Crystal	Symmetry	Case	Theory	Remark	Result	expt.
Fe-Ga compound Fe4Ga3	I4/mmm	fixed Fe4Al3 cell	PET-OMat-S (machine-learned potential)	without LO-TO splitting	maximum zone-center phonon frequency (no LO-TO splitting) 271 cm^-1	-
ordered Zn0.5Cd0.5Se	P3m1	(4,4) superlattice	r2SCAN+D4	-	volume 25.4 Å^3/atom	-
Al2 C1 N1 O1 Y1	R-3m	-	DFT-PBEsol	-	calculated Eg (direct) 1.089 eV	-
La2Al2SeS3	Cm	-	DFT-HSE06	-	max. Γ phonon freq. (computed cell) 392.6 cm^-1; LaAlSe2–LaAlS2 mixing energy (Pm endmembers as reference) 21.42 meV per atom	-
AgSO4	P-1	+3% biaxial strain in the (010) plane	AM05	-	average DOS within approximately ±0.4 eV of the Fermi level 0.315 states/eV per atom	-
Li-Ta-Os-Pb compound LiTaOsPb	F-43m	-	SCAN	doubtful	electron effective mass m* 0.49 m0	-
ordered In0.25Ga0.75P	Pmm2	-	DFT-PBEsol	doubtful	mean clamped-ion dielectric constant 10.90; directionally averaged long-wavelength refractive index 3.302	-
Cu2 Ga1 In1 Se2 Te2	Fmm2	-	DFT (LDA)	-	heat of formation -0.23 eV per atom	-
hafnium titanium sulfide (HfTi2S6)	P-31m	(0001) biaxial strain, ε = -1.5%	r2SCAN+D3(BJ)	-	lowest q = 0 optical phonon frequency ν_opt (minus sign if imaginary) 74.20 cm^-1	-
Cl1 Li2 O6 Sc1	R-3	-	DFT-HSE06	-	calculated Eg (direct) 4.060 eV	-
2H-WS2	P6_3/mmc	+2.25% [11-20]/[0001] shear strain	HSE06+D3	without LO-TO splitting	maximum zone-center phonon frequency (no LO-TO splitting) 460 cm^-1	WS2 (P63/mmc): highest zone-centre phonon = 438 cm⁻¹ (at 300 K, by infrared reflectance, on a pressed pellet)
VIr2Zn	P4/mmm	-	DFT-PBEsol	without LO-TO splitting	maximum zone-center phonon frequency (no LO-TO splitting) 292 cm^-1	-